La3 Ni2 (I4/mmm) | HSE06 | cell volume per atom 26.0 A^3/atom
Pb4GeS2Se3 (R-3m) | HSE06 | formation energy per atom -0.49 eV per atom
wolframite-type NiMoO4 (P2/c), spins up-up-down | TASK | magnetic moment 0.11 μB per atom
Cs6 Hg4 K1 P4 Rb1 (Cm) | PBEsol | mean distance between the mercury site and the 2 closest atoms 2.649 Å
ThMn2Si2 (I4/mmm), spins parallel | HSEsol | magnetic moment 1.37 μB per atom
Ag2 Sb4 Sr3 Zn2 (P-3m1) | MACE-MPA-0 (machine-learned potential) | formation energy per atom -0.63 eV per atom
Co2 Ge1 Si1 Sr1 (I4mm) | HSE06 (remark: doubtful: a missing or small moment may come from starting with too little spin, or none) | bulk modulus B 83 GPa
Al1 Pt3 (Pm-3m), (111) biaxial strain, ε_∥ = +2%, ε_⊥ = 0 | HSE06 | calculated E_gap 0.00 eV
Ni1 Pd2 Si4 (C2/m), uniaxial strain ε = +0.8% along [100] | PBEsol+DMFT | maximum PM-phase persistent d-shell moment 0.035 μB | largest instantaneous d-shell magnetic moment 0.971 μB | effective mass enhancement 1.040
As2 Cs1 Mg3 P1 Zn1 (Pmm2), -0.5% isotropic strain within the (010) plane | vdW-DF3-opt2 | calculated E_gap 0.98 eV
alpha-Bi2O3 (P21/c), +3% biaxial strain in the (001) plane | PBEsol | cell volume per atom 16.9 A^3/atom; vs experiment: unstrained Bi2O3 (P21/c): volume 16.47 Å³/atom (diffraction)
Co2 Ge1 Ru1 Si2 (Amm2), uniaxial strain ε = +1% along [001] | HSE06 | calculated E_gap 0.00 eV
Ag1 Co2 (I4/mmm) | r2SCAN (remark: doubtful: it relaxed to a cell whose proportions differ from the given one's by over 8%) | speed of sound (longitudinal, polycrystalline) 4.718 km s⁻¹ | speed of sound (shear waves, polycrystal) 2.310 km s⁻¹ | Debye temperature (elastic) 326.6 K
Cd2Sn2HgTe5 (P-1), P-1 order with 44% unlike pairs | r2SCAN | average DOS within approximately ±0.4 eV of the Fermi level 0.250 states/eV per atom | energy relative to the C2/m ordering -0.664 meV atom⁻¹
C14H10Al2Cl4O4 (P-1) | HSE06+D3(BJ) | formation energy per atom -0.63 eV per atom
C9H6AuClN3PS3 (P-1), at 2 GPa | HSE06+D3 (remark: doubtful: two programs disagree under rVV10) | m_e* 5.11 m0
Ge1 La1 Zn1 (P63/mmc) | HSE06 | cell volume per atom 23.3 A^3/atom
InGa5BAs7 (R3m) | PET-OMAD-S (machine-learned potential) | formation energy per atom -0.14 eV per atom
Gd2Cu2AlGa5 (Amm2) | HISS | magnetic moment 1.42 μB per atom
Au4 Ti1 Zn3 (I4/mmm) | PBEsol | formation energy per atom -0.25 eV per atom
VCo6Ge (P4/mmm) | PET-OMat-S (machine-learned potential) | cell volume per atom 11.2 A^3/atom
H6 K2 Pd1 (Fm-3m) | SOGGA | lowest optical phonon frequency at Γ (imaginary shown as negative) 116.4 cm^-1 | mean clamped-ion dielectric constant 2.972 | zero-frequency electronic refractive index (directional average) 1.724 | birefringence n_∥ − n_⊥ relative to the optic axis 0.000
Ge1 Mg1 Pb2 S4 (Pmm2) | r2SCAN (remark: doubtful) | mean NN distance 2.707 Å | cell parameter along the c axis 8.093 Å
Co2 Cu3 Ni2 Pt1 (Fmmm) | PET-OMat-S (machine-learned potential) | cell volume per atom 11.9 A^3/atom